compound & space group & case & method & remark & result & experiment \\
\hline
Sc$_{2}$MgGa$_{2}$ & P4/mbm & - & r2SCAN & - & energy of the cheapest swap of two unlike atoms 0.90 eV & - \\
CaGa2Sb2 & R-3m & (10-14) surface & r2SCAN & - & work function 3.7 eV & - \\
Sc4SeS2 & Cmcm & (130) surface & r²SCAN+rVV10 & - & surface energy 1.0 J/m2 & - \\
Y$_{2}$GaSn & P2$_{1}$/m & (1 0 $\bar{1}$)-oriented surface & r²SCAN+rVV10 & - & surface energy 1.0 J/m2 & - \\
MnP-type molybdenum monoarsenide & - & - & r2SCAN & - & energy of formation -0.3 eV/atom & - \\
CaCu$_{2}$O$_{4}$ & I4$_{1}$/a & - & r2SCAN & - & electronic permittivity by r2SCAN 8.11 & - \\
Cs$_{3}$Pd$_{2}$Hg$_{7}$ & I4/mmm & - & r²SCAN+rVV10 & - & energy of formation -0.3 eV/atom & - \\
Ba3SnN & P63/mmc & neutral N vacancy & r2SCAN & - & change of the net moment by a vacancy -4.82 μB & - \\
Ti5VC5 & C2/m & interstitial Co & PBEsol & - & binding energy of one added Co atom -2.49 eV; volume that one added Co atom takes up 9.2 Å³; change of the cell's net moment with one Co atom added 0.00 μB & - \\
TiMo$_{7}$ & P4/mmm & (1 1 2)-oriented surface & r2SCAN & - & work function 4.5 eV & - \\
Cu$_{2}$P$_{7}$ & C2/m & - & HSE06 & - & computed least direct gap 1.28 eV & - \\
K2SnTe5 & I4/mcm & - & HSE06 & - & computed least direct gap 1.05 eV; computed band gap with spin-orbit coupling 0.96 eV & - \\
1T'-TaTe2 & C2/m & - & vdW-DF-cx & - & computed band gap 0.0 eV & band gap = 0 eV (metallic, no gap) \\
RbAg$_{6}$Te$_{2}$ & P4/mmm & (0 0 1)-oriented surface & r²SCAN+rVV10 & - & work function 2.2 eV & - \\
La$_{17}$YBi$_{6}$O$_{36}$ & P1 & - & r²SCANh & - & computed band gap with spin-orbit coupling 3.44 eV; density 6.62 g/cm³; energy above competing phases 68 meV/atom & - \\
BaI$_{2}$·2H$_{2}$O & C2/c & - & HSE06 & - & volume 19 Å³/atom & - \\
CeThCN & P4/mmm & - & r2SCAN & the magnetic order is undecided & net moment 0.0 μB/atom & - \\
Na2MnCr2O6 & Cmcm & - & r²SCAN+U & - & bulk modulus 109 GPa & - \\
Lu$_{6}$ScIn$_{5}$O$_{18}$ & Cm & - & r²SCANh & - & computed least direct gap 3.57 eV; density 8.11 g/cm³; energy above competing phases 33 meV/atom & - \\
Ga$_{16}$PN$_{15}$ & Im$\bar{3}$m & (1 1 0)-oriented surface & r2SCAN & perhaps lowered by a distortion & surface energy 1.5 J/m2 & - \\
La3Cu3Zn & Cmcm & - & r2SCAN & - & volume 23 Å³/atom & - \\
BaIn$_{2}$Te$_{2}$S$_{2}$ & Cccm & - & r²SCAN+rVV10 & - & volume 33 Å³/atom & - \\
Y$_{5}$Ir$_{2}$ & C2/c & - & r2SCAN & - & net moment 0.0 μB/atom & - \\
YMg$_{16}$In$_{7}$P$_{8}$N$_{32}$ & Cm & - & r²SCANh & - & energy of formation -0.9 eV/atom & - \\
MnRu$_{4}$Ga$_{3}$ & I4/mmm & - & r2SCAN & - & density 10.38 g/cm³; energy above competing phases -1 meV/atom; cohesive energy 4.95 eV/atom; states at Fermi level 0.70 per eV per atom & - \\
Ag$_{2}$CuPSe$_{4}$ & I$\bar{4}$ & - & r2SCAN & - & density 5.57 g/cm³; energy above competing phases 13 meV/atom; cohesive energy 3.06 eV/atom & - \\
Mn10Si3Sb3 & P-62m & - & r2SCAN & - & net moment 1.9 μB/atom & - \\
Cd2BeO3 & Cmc21 & - & r2SCAN & - & energy of formation -1.7 eV/atom & - \\
NaGeP & P6$_{3}$mc & - & r²SCAN+rVV10 & - & energy of formation -0.4 eV/atom & - \\
MgAl2GeN4 & Pmn21 & wavelength: 589 & HSE06 with independent particles, at long wavelengths & - & long-wave refractive index by independent particles on HSE06's bands 2.02; long-wave birefringence by independent particles on HSE06's bands 0.029 & - \\
Mg$_{4}$Mo$_{2}$O$_{9}$ & C2/c & - & r2SCAN & - & shear modulus 72 GPa; Young's modulus 187 GPa & - \\
SrSn$_{2}$Br$_{6}$ & C2/m & atoms: as cut & DD-RSH-CAM & - & computed band gap by DD-RSH-CAM 4.25 eV & - \\